crystal; space group; system; functional; remark; result; experimental value
AcGaO₃; #167; element: O, temperature: 1200, vacancies: 2; PET-MAD corrected by r²SCAN+U, by classical dynamics; -; "log10 of the O tracer diffusion coefficient (or its upper bound) at 1200 K with 2% O vacancies, from MD with a DFT-corrected potential -6.97 cm²/s; base-10 logarithm of the partial ionic conductivity of oxygen at 1200 K with 2% of O sites unoccupied (value or upper bound) -1.47 log₁₀ of S/cm; Arrhenius barrier E_act for O diffusion at a vacancy fraction of 2% on O sites, by MD with a DFT-corrected force field 0.69 eV"; -
WSi; #129; (001) surface, slab: large; RPBE; -; RPBE ΔE_ads(*H) -0.42 eV; -
hexagonal cobalt(II) oxide; -; -; r²SCAN+U; -; cell volume per atom 12 Å³/atom; CoO (Fm-3m): volume = 9.68 Å³/atom (diffraction)
Ti₄Ta₂C₅; #12; -; r2SCAN meta-GGA; -; cell volume per atom 11 Å³/atom; -
VCoSn₄; #125; (001) surface; r2SCAN meta-GGA; on (001), next to Sn; "ΔE‡_diss from H₂(g) (r²SCAN) 1.3 eV; r²SCAN barrier height ΔE‡ for dissociating adsorbed H₂ 2.08 eV; transition-state energy E_TS for dissociative adsorption of H₂ (r²SCAN) 1.30 eV; r2SCAN dissociative adsorption energy of H₂ (adjacent fragments) 0.69 eV"; -
Zn5Al18O32; R3m; -; HSE06 hybrid DFT; -; cell volume per atom 9 Å³/atom; -
Ba₄As₂Te; #122; (100) surface; r2SCAN meta-GGA; may be polar; surface energy σ 0.6 J/m2; -
β-NiGa; -; (110) surface, slab: large; RPBE; -; "RPBE ΔE_ads(*H) 0.02 eV; *CH₃ adsorption energy ΔE from RPBE 1.24 eV; RPBE adsorption energy of H relative to that of CH₃ -1.22 eV"; -